cubic HoPt3 in #221 by vdW-DF3-opt2 -> a-axis length 4.077 Å [experimental value: a = 4.058 Å (ordered Cu3Au type)]
inverse spinel nickel ferrite in #74 by RPBE -> a-axis length 5.969 Å, cell length b 5.990 Å, cell length c 8.383 Å
tetragonal V5Ge3 in #140 by vdW-DF-cx -> a-axis length 9.483 Å, cell length c 4.785 Å [experimental value: a = 9.55, c = 4.83 Å (W5Si3 type)]
elpasolite cesium sodium bismuth chloride by DFT-HSE06 -> a-axis length 10.980 Å [experimental value: a = 10.843 Å (298 K, diffraction)]
1T-zirconium disulfide by MS2 -> a-axis length 3.677 Å, cell length c 6.224 Å [experimental value: a = 3.662 Å (hexagonal)]
monoclinic Na7Co2O6 in #15 by RPBE -> a-axis length 15.155 Å, cell length b 5.924 Å, cell length c 10.721 Å, β 104.63 °
hexagonal YbAgGe in #189 by rVV10 -> a-axis length 7.211 Å, cell length c 4.276 Å [experimental value: a = 7.05, c = 4.14 Å (ZrNiAl type, 298 K)]
Pr3Ga3Ge2O10S3 in P-62c by vdW-DF-cx -> a-axis length 10.065 Å, cell length c 7.377 Å
anti-ReO3 copper nitride by revPBE -> a-axis length 3.859 Å [experimental value: a = 3.81 Å (D0_9)]
trigonal SrMn2As2 in #164 by DFT (LDA) -> a-axis length 3.997 Å, cell length c 7.107 Å [experimental value: a = 4.306, c = 7.315 Å (X-ray diffraction)]
ZrW2O8 in P213 by HSEsol -> a-axis length 9.143 Å [experimental value: a = 9.154 Å (cubic)]
NH4Cl in P-43m by rVV10 -> a-axis length 3.821 Å
beta-lithium gallate by DFT-PBEsol -> a-axis length 5.403 Å, cell length b 6.373 Å, cell length c 5.021 Å [experimental value: a = 5.395, b = 6.367, c = 5.005 Å (diffraction, on the paper's own axes)]
cubic rubidium sulfide by revPBE -> a-axis length 7.981 Å [experimental value: a = 7.65 Å]
Ni3S4 in Fd-3m by optB86b-vdW -> a-axis length 9.402 Å [experimental value: a = 9.476 Å (spinel)]
zinc blende copper(I) bromide by optB88-vdW -> a-axis length 5.709 Å [experimental value: a = 5.69 Å (γ, 298 K)]
orthorhombic silver sulfate by DFT-PBEsol -> a-axis length 5.468 Å, cell length b 11.368 Å, cell length c 12.218 Å [experimental value: a = 5.82 Å (oF56, on the paper's own axes)]
hexagonal close-packed osmium by HSE06+D3 -> a-axis length 2.705 Å, cell length c 4.254 Å [experimental value: a = 2.735, c = 4.319 Å (hcp, 293 K)]
cubic indium arsenide in #216 by DFT-PBE -> a-axis length 6.187 Å [experimental value: a = 6.058 Å (298 K)]
rhombohedral KAl3(SO4)2(OH)6 in #166 by LAK -> a-axis length 6.997 Å, cell length c 17.224 Å [experimental value: a = 6.96, c = 17.35 Å (alunite)]
thenardite (sodium sulfate) by r2SCAN0 -> a-axis length 5.826 Å, cell length b 9.686 Å, cell length c 12.186 Å [experimental value: a = 5.86 Å (oF56, on the paper's own axes)]
γ-silicon nitride in #227 by HSEsol -> a-axis length 7.682 Å [experimental value: a = 7.8 Å (γ, powder, X-ray diffraction)]
matlockite-type SrClF in P4/nmm by r2SCAN+D4 -> a-axis length 4.113 Å, cell length c 6.960 Å [experimental value: a = 4.11 Å (E0_1 type)]
orthorhombic Ag5SbS4 in #36 by PBE+D3 -> a-axis length 7.761 Å, cell length b 12.302 Å, cell length c 8.388 Å [experimental value: a = 7.873, b = 12.467, c = 8.583 Å (diffraction, on the paper's own axes)]